rutile HfO2 in P42/mnm (+3.6% uniaxial strain along [100], other dimensions held) was studied in PET-OMAD-S+D3(BJ) (machine-learned potential), where its energy relative to the unstrained cell equals 12.74 meV/atom and its uniaxial stress, positive in tension equals 9.298 GPa.
Within SevenNet-l3i5 (machine-learned potential), Ag4In in P-6m2 (+2.4% biaxial strain in the (0001) plane) is found to have an energy relative to the unstrained cell of 5.448 meV/atom and a mean in-plane stress, positive in tension of 1.774 GPa.
ordered MgSi0.25Ge0.75 in Amm2 was studied in PBEsol (remark: doubtful: it includes the strain energy of another functional's geometry), where its formation energy equals -0.02 eV per atom.
Within RPBE, CoCuSbP in P3m1 is found to have a density of states within about 0.2 eV of the Fermi level of 0.548 states/eV per atom and a mean Fermi velocity of 4.835 10⁵ m/s.
SrCd2As2 in P-3m1 (+3% uniaxial strain along [1-100]) was studied in PBEsol, where its volume equals 25.5 Å³ per atom.
Within PBEsol, a 2D form of FeBr2 (iron(II) bromide) (+3% biaxial strain in its plane) is found to have a magnetic moment of 1.33 μB per atom.
zinc-blende Si0.5Ge0.5 in F-43m was studied in WC (remark: doubtful: it includes the strain energy of another functional's geometry), where its energy relative to the P-6m2 structure equals -12.00 meV/atom.
Within PBE, GeNi3PtSi3 in Pm (+3% uniaxial strain along [100], other dimensions held) is found to have a density of states within about 0.2 eV of the Fermi level of 0.295 states/eV per atom.
CaO6Sn2Zn in R3 was studied in PBE, where its hole mass (harmonic mean over directions) equals 2.286 m_e.
C8Si5Zr3 in P-4 was studied in PET-OMAD-S (machine-learned potential), where its formation energy equals -0.02 eV per atom.
ordered MgS0.25Se0.25Te0.5 in P-42m was studied in PBEsol+D3, where its volume equals 27.7 Å³ per atom.
La2O6W in I-42m was studied in CHGNet 0.3.0 (machine-learned potential), where its volume equals 17.0 Å³ per atom. In the lab, La2O6W (Pmn21) shows a volume of 15.04 Å³/atom (298 K, diffraction).
GeSi2 in Cm (+1.6% uniaxial strain along [010]) was studied in PBE, where its calculated smallest direct gap equals 0.320 eV.
InBi (indium bismuthide) in P4/nmm was studied in PBEsol, where its elastic constant C33 equals 44.87 GPa and its elastic constant C44 equals 31.23 GPa.
AlAs2Ga2P in Imm2 was studied in PET-OMat-S (machine-learned potential), where its shear modulus (Hill average) equals 41.25 GPa, its Young's modulus (Hill average) equals 102.6 GPa, its Poisson's ratio (Hill average) equals 0.244, its Vickers hardness (empirical estimate) equals 6.229 GPa, its longitudinal speed of sound in a polycrystal equals 5.366 km/s and its transverse speed of sound in a polycrystal equals 3.123 km/s.
Within PET-OMAD-S+D3(BJ) (machine-learned potential), NaOH (sodium hydroxide) in P4/nmm is found to have a volume of 9.5 Å³ per atom. In experiments on NaOH (P21/m), the volume is 10.98 Å³/atom (diffraction).